LDA run on Al2PAs [P3m1, #156], +2% uniaxial strain along [0001] (remark: without LO-TO splitting) finished: highest-frequency Γ mode without LO–TO splitting = 448 cm⁻¹
rev-vdW-DF2 run on Sc2Ge2Te5 [P-3m1, #164], +0.5% uniaxial strain along [11-20] (remark: doubtful) finished: conduction-band effective mass = 0.48 m_e
MACE-MPA-0 (machine-learned potential) run on Hf3CN2 [I4/mmm] finished: lowest q = 0 optical phonon frequency ν_opt (minus sign if imaginary) = 110.0 cm⁻¹
PBE run on Cu3GeTe [Pmmm, #47] finished: crystallographic density D_x = 6.604 g/cm3, mean nearest-neighbour (NN) spacing = 2.465 Å, lattice parameter a = 4.196 Å, b-axis length = 4.775 Å, lattice constant c = 4.905 Å, average nearest-neighbor distance at the 6-coordinate Ge site = 2.418 Å
PBE run on KGdMo2O6 [P4/mmm, #123] finished: largest single-site spin moment (m_max) = 6.583 μB
PET-MAD-S 1.6 (machine-learned potential) run on OsRuAs4 [P2/m], +1.5% uniaxial strain along [001] finished: lowest q = 0 optical phonon frequency ν_opt (minus sign if imaginary) = 132.0 cm⁻¹
PBE run on rhombohedral Sb [R-3m], +2% biaxial strain in the (0001) plane finished: perpendicular strain ε_⊥ along the (0001) normal = -2.059 %
PBEsol run on CoNi2Fe [P4/mmm, #123] finished: calculated electronic band gap = 0.0 eV
PBE run on rhombohedral KAsF6, -1.5% uniaxial strain along [11-20] finished: energy difference ΔE with respect to the unstrained lattice = 0.283 meV atom⁻¹, uniaxial stress (+ tensile, − compressive) = -0.198 GPa
r2SCAN run on spinel ZnIn2O4 finished: E_f = -1.8 eV/atom
AM05 run on NaNbO3 [Amm2, #38] (remark: doubtful: it includes the strain energy of another functional's geometry) finished: E_f = -2.5 eV/atom [measured: NaNbO3 (Pbcm): formation enthalpy -2.7277 eV/atom (298 K)]
PBE run on InGa3Sb4 [I-42m, #121], Fmm2 order (remark: doubtful: it includes the strain energy of another functional's geometry) finished: relative energy vs. P-4m2 ordering = -1.456 meV atom⁻¹
PBE run on Cr5Te8 [P-3m1, #164] finished: mean atomic volume = 25 Å³/atom
PET-OMat-S (machine-learned potential) run on NiCu3 [Fm-3m, #225] finished: lowest q = 0 optical phonon frequency ν_opt (minus sign if imaginary) = 183.1 cm⁻¹
PBEsol run on InGa2N2Sb [Imm2, #44], -1% biaxial strain in the (001) plane finished: density of electronic states g(E) within roughly 0.2 eV on either side of the Fermi level = 0.175 states/eV per atom, mean biaxial stress (tension positive) = -1.549 GPa
r2SCAN run on Al5P2As3 [Imm2, #44] (remark: doubtful) finished: conduction-band effective mass = 0.33 m_e
r²SCAN+D3(BJ) run on W2SSe3 [P-6m2, #187] finished: lattice parameter a = 3.264 Å, lattice constant c = 25.82 Å, crystallographic density D_x = 8.873 g/cm3, mean nearest-neighbour (NN) spacing = 2.500 Å
MACE-MPA-0 (machine-learned potential) run on RbSn2PCl6 [P4/mmm], -2.4% biaxial strain in the (100) plane finished: mean atomic volume = 31 Å³/atom
HSE06@PBE run on Hf3ZrS4Se4 [P3m1, #156], +0.8% biaxial strain in the (0001) plane finished: calculated direct gap E_g,dir = 1.541 eV
revTPSS run on Fe5Ni [P-3m1] finished: density of electronic states g(E) within roughly 0.2 eV on either side of the Fermi level = 0.955 states/eV per atom, spin polarization P close to the Fermi level = -66.64 %, largest single-site spin moment (m_max) = 2.619 μB
PBEsol run on TmN [Fm-3m] (remark: not the ground state; without LO-TO splitting) finished: highest-frequency Γ mode without LO–TO splitting = 272 cm⁻¹
PBE run on Dy4FeCd [F-43m, #216] finished: mean atomic volume = 25 Å³/atom
PBEsol+D3 run on Li6S2HI [C2, #5], -3% biaxial strain in the (001) plane finished: conduction-band effective mass = 0.42 m_e
WC run on TiNbN2 [P-6m2, #187] finished: net spin moment = 0.0 μB/atom
PBEsol run on double perovskite MgLa2TiO6, +0.8% uniaxial strain along [100] finished: mean atomic volume = 12 Å³/atom [measured: unstrained MgLa2TiO6 (P21/c): volume 12.10 Å³/atom (diffraction)]
LDA run on ScGa2AlO6 [Cm] finished: conduction-band effective mass = 0.33 m_e
PBEsol run on SrFe2ZrO6 [P4/mmm, #123], at 16 GPa finished: mean atomic volume = 10 Å³/atom
PBE run on Ti3VSi4 [Pm, #6], at 10 GPa finished: density of electronic states g(E) within roughly 0.2 eV on either side of the Fermi level = 0.516 states/eV per atom
GFN1-xTB (tight binding) run on AlB3N3P [Cm, #8], +3% biaxial strain in the (001) plane, other dimensions held finished: energy difference ΔE with respect to the unstrained lattice = 19.38 meV atom⁻¹, mean biaxial stress (tension positive) = 9.390 GPa
r²SCAN+rVV10 run on Sn2S3Se [Pm, #6] (remark: doubtful: it includes the strain energy of another functional's geometry) finished: relative energy vs. P21/m ordering = 1.374 meV atom⁻¹
PBEsol run on In2GeSiO7 [Cm], +1.5% uniaxial strain along [100] finished: longest center-to-vertex distance in the O coordination polyhedron = 1.757 Å, mean lateral strain ε_lat = -0.479 %
r2SCAN run on Ba2ZrNbO6 [Fm-3m, #225] finished: density of electronic states g(E) within roughly 0.2 eV on either side of the Fermi level = 0.220 states/eV per atom, ΔE relative to P4/mmm = -1.76 meV atom⁻¹